Benchmark for Zr3Cu4Si2 (P-62m)

### Lattice constant a
| source | value | notes |
|---|---|---|
| r2SCAN | 6.331 Å | calculated |
| PBEsol | 6.3 Å | calculated |
| PBE | 6.387 Å | calculated |
| expt. | 6.372 Å | diffraction |

### Volume
| source | value | notes |
|---|---|---|
| SevenNet-l3i5 (machine-learned potential) | 15.64 Å³/atom | calculated |
| PBE | 15.64 Å³/atom | calculated |
| PET-MAD-S 1.6 (machine-learned potential) | 15.37 Å³/atom | calculated |
| r2SCAN | 15.38 Å³/atom | calculated |
| HSE06 | 15.52 Å³/atom | calculated |
| PBEsol | 15.12 Å³/atom | calculated |
| HISS | 15.44 Å³/atom | calculated |
| SevenNet-0 (machine-learned potential) | 15.67 Å³/atom | calculated |
| optB88-vdW | 15.66 Å³/atom | calculated |
| r2SCAN+D3(BJ) | 15.11 Å³/atom | calculated |
| expt. | 15.55 Å³/atom | diffraction |

### Lattice constant c
| source | value | notes |
|---|---|---|
| PBEsol | 3.957 Å | calculated |
| PBE | 3.994 Å | calculated |
| r2SCAN | 3.989 Å | calculated |
| expt. | 3.98 Å | diffraction |